Calculated properties

Task: estimate the PET-MAD-S 1.6 (machine-learned potential) result for HfCr2 in Fd-3m (remark: without LO-TO splitting).
Answer: highest zone-center phonon frequency 310 cm⁻¹

Q: What does r2SCAN+rVV10 give for rocksalt TaC ((001) in-plane biaxial strain of -3%) (remark: without LO-TO splitting)?
A: The highest zone-center phonon frequency is 647 cm⁻¹.

Task: estimate the MACE-MPA-0 (machine-learned potential) result for Pb2HfTiO6 in P4/mmm (remark: without LO-TO splitting).
Answer: highest zone-center phonon frequency 718 cm⁻¹

Experiment gives Si0.5Ge0.5 (diamond-type random alloy, Fd-3m) a highest zone-centre phonon of 490 cm⁻¹ (film, 300 K, Raman scattering).
Task: estimate the r2SCAN result for monoclinic ordered Si0.5Ge0.5 in P21/m, no. 11 (remark: without LO-TO splitting).
Answer: highest zone-center phonon frequency 493 cm⁻¹

Q: What does r2SCAN give for VZn3 in Pm-3m (remark: without LO-TO splitting)?
A: The highest zone-center phonon frequency is 278 cm⁻¹.

When GaAs (P63mc) is measured, the highest zone-centre phonon is 267 cm⁻¹ (nanostructure, Raman scattering at room temperature).
Task: estimate the WC result for wurtzite GaAs in P63mc (remark: without LO-TO splitting).
Answer: highest zone-center phonon frequency 268 cm⁻¹

Q: What does PET-MAD-S 1.6 (machine-learned potential) give for orthorhombic Sc2InN3 in Immm, no. 71 (at 2 GPa) (remark: without LO-TO splitting)?
A: The highest zone-center phonon frequency is 563 cm⁻¹.

Q: What does SevenNet-0 (machine-learned potential) give for tetragonal TbY2O4Cl in P4/mmm, no. 123 (remark: without LO-TO splitting)?
A: The highest zone-center phonon frequency is 535 cm⁻¹.